Simulation summary

1. W6Ta (C2/m, no. 12): r2SCAN (remark: doubtful: the k-mesh, or the interpolation on it, may be too coarse) DOS within ~0.2 eV of EF 0.366 states/eV per atom
2. Al3In2N2As3 (R3m, no. 160): PBEsol DOS within ~0.2 eV of EF 0.086 states/eV per atom
3. cubic perovskite BiFeO3: PW91 DOS within ~0.2 eV of EF 0.537 states/eV per atom, spin polarisation of the electronic states near the Fermi level -58.74 %, largest atomic spin magnetic moment 2.568 μB [experiment: BiFeO3 (R3c): ordered moment = 3.8 μB (for Fe, approximate)]
4. ordered Ga0.5Al0.5Sb (Cm, no. 8), +3.38% shear strain between [100] and [010]: PBE+D3(BJ) DOS within ~0.2 eV of EF 0.397 states/eV per atom, mean Fermi velocity ⟨vF⟩ 9.039 10⁵ m/s
5. Mo3WNb (Fmm2, no. 42): r2SCAN DOS within ~0.2 eV of EF 0.466 states/eV per atom
6. W2AuAl5 (P4/mmm), at 10 GPa: PBE DOS within ~0.2 eV of EF 0.196 states/eV per atom
7. NiPt2Si6 (P-3m1, no. 164): LDA DOS within ~0.2 eV of EF 0.291 states/eV per atom
8. NiAl (R-3m): PBEsol DOS within ~0.2 eV of EF 0.409 states/eV per atom, mean Fermi velocity ⟨vF⟩ 6.241 10⁵ m/s
9. CuIn2GeO6 (P-6m2), +3% biaxial strain in the (11-20) plane, other dimensions held: LDA (remark: doubtful) DOS within ~0.2 eV of EF 0.151 states/eV per atom, spin polarisation of the electronic states near the Fermi level -6.43 %, E_strained − E_unstrained 22.13 meV atom⁻¹
10. Ni: revPBE DOS within ~0.2 eV of EF 1.742 states/eV per atom, mean Fermi velocity ⟨vF⟩ 2.779 10⁵ m/s, spin polarisation of the electronic states near the Fermi level -80.01 %, largest atomic spin magnetic moment 0.668 μB [experiment: ordered moment = 0.6 μB (for Ni, reduced to saturation at 0 K)]
11. TaGe2 (I4/mmm), +2% uniaxial strain along [100]: LDA (VWN) DOS within ~0.2 eV of EF 0.272 states/eV per atom, mean Fermi velocity ⟨vF⟩ 7.871 10⁵ m/s
12. ordered NbW0.5Mo0.5 (Pmm2, no. 25): WC DOS within ~0.2 eV of EF 0.593 states/eV per atom